## TiIn2 (I4/mmm)
r2SCAN results
average volume per atom: 21.1 Å³ per atom

## lithium arsenide (Fm-3m)
GW (G0W0 from PBE) results
computed electronic band gap: 1.94 eV

## B2GaN2P (I-4m2), +3.6% biaxial strain in the (001) plane
LDA results
harmonic mean of the directional hole effective masses: 0.360 m_e
strain energy Es: 29.04 meV atom⁻¹
mean in-plane stress σ∥ (positive = tensile): 13.27 GPa

## AlAs4B3 (P-43m)
PBEsol results
bulk modulus K: 113 GPa

## CaAl2Si2-type As2BaCd2 (P-3m1)
PBEsol results
density ρ: 6.363 g/cm^3
average nearest-neighbor distance: 2.838 Å
lattice parameter a: 4.503 Å
c-axis lattice parameter: 7.608 Å
average As-site bond length (4 nearest neighbors): 2.749 Å
experiment: a = 4.516 Å (powder, Guinier X-ray diffraction)

## anatase-type stannic oxide
PBEsol results
bulk modulus K: 152 GPa
experiment: SnO2 (cassiterite, P42/mnm): bulk modulus = 218 GPa (isothermal)

## AlBNP (Pmm2)
rSCAN results
average volume per atom: 11.1 Å³ per atom

## lithium fluoride, +0.5% uniaxial strain along [001]
r2SCAN results
average volume per atom: 8.0 Å³ per atom
experiment: unstrained LiF (Fm-3m): volume = 8.17 Å³/atom (diffraction)

## α-tin, at 2 GPa
PET-OMAD-S (machine-learned potential) results
longitudinal sound speed in the polycrystalline material: 3.450 km/s
transverse sound velocity vt of the polycrystalline aggregate: 1.735 km/s
Debye temperature from elastic constants: 180.2 K
experiment: Sn (I41/amd) at ambient pressure: transverse speed of sound = 1.61 km/s; Sn (gray, Fd-3m) at ambient pressure: Debye temperature = 210 K (calorimetric, low-temperature limit); Sn (phase not stated) at ambient pressure: longitudinal speed of sound = 3.32 km/s (plate (bulk) velocity)

## P2Sr2Zn (I4/mmm)
PET-MAD-S 1.6 (machine-learned potential) results
c44: 4.84 GPa
Poisson's ratio from the Hill-averaged bulk and shear moduli: 0.310

## chalcopyrite-type LiN2P, at 5 GPa
r2SCAN results
harmonic mean of the directional hole effective masses: 1.222 m_e

## AlB2-type yttrium diboride, +1% uniaxial strain along [11-20]
MACE-MPA-0 (machine-learned potential) results
strain energy Es: 1.262 meV atom⁻¹
stress along the uniaxial loading direction (positive for tension): 3.357 GPa

## In2LiPt (Fm-3m)
PET-OMAD-S (machine-learned potential) results
bulk modulus K: 94 GPa

## Al4PSb3 (P-43m)
PBE results
ΔH_mix relative to AlP (F-43m) and AlSb (F-43m): 50.27 meV atom⁻¹

## Al2Ti (Cmcm)
PET-OMAD-S (machine-learned potential) results
average volume per atom: 15.8 Å³ per atom
experiment: Al2Ti (Cmmm): volume = 16.09 Å³/atom (diffraction)

## CdGaInTe4 (I-4)
LDA results
c33: 49.88 GPa
c44: 24.76 GPa
highest phonon frequency at q = 0 for the cell used in the calculation: 218.9 cm^-1
Poisson's ratio from the Hill-averaged bulk and shear moduli: 0.274
longitudinal sound speed in the polycrystalline material: 3.139 km/s
transverse sound velocity vt of the polycrystalline aggregate: 1.751 km/s

## CHfMoN (P3m1)
LDA results
near-Fermi-level density of states (DOS, window half-width ≈ 0.2 eV): 0.363 states/eV per atom
average band velocity magnitude at EF: 3.539 10⁵ m/s

## iridium, +1.5% biaxial strain in the (001) plane
PET-OMat-S (machine-learned potential) results
strain energy Es: 11.85 meV atom⁻¹
mean in-plane stress σ∥ (positive = tensile): 8.538 GPa

## C2TaVW (R3m), on the lattice of HfVWC2
PBEsol results
room-temperature resistivity: 47.4 μΩ-cm

## ScGaN2 (P3m1), -1% biaxial strain in the (0001) plane
PBE results
electron band mass: 0.22 m_e

## GaN3ScY (P3m1)
PET-OMat-S+D3(BJ) (machine-learned potential) results
remark: without LO-TO splitting
highest-frequency Γ mode without LO–TO splitting: 618 cm^-1

## CaMg2Sb2 (P-3m1), +0.5% biaxial strain in the (0001) plane
HSE06 results
computed electronic band gap: 1.25 eV

## rock-salt LaP (Fm-3m), -1.5% uniaxial strain along [001]
PBEsol results
computed electronic band gap: 0.00 eV

## NaP3 (R-3m)
LDA results
average volume per atom: 28.3 Å³ per atom